Computed values

With MACE-MPA-0 (machine-learned potential), we obtain for Ge3Si3N8 (space group P-6) (external pressure of 5 GPa) a volume of 11.3 Å³ per atom. With r²SCAN, we obtain for rock-salt CdS (space group Fm-3m) a volume of 20.3 Å³ per atom. When CdS (F-43m) is measured, the volume is 24.81 Å³/atom (diffraction). Calculations on TlVW2O8 (space group Imma) with PBE+U yield a volume of 12.9 Å³ per atom. With PBE, we obtain for Cu2TlTe2 (space group I4/mmm) a volume of 25.4 Å³ per atom.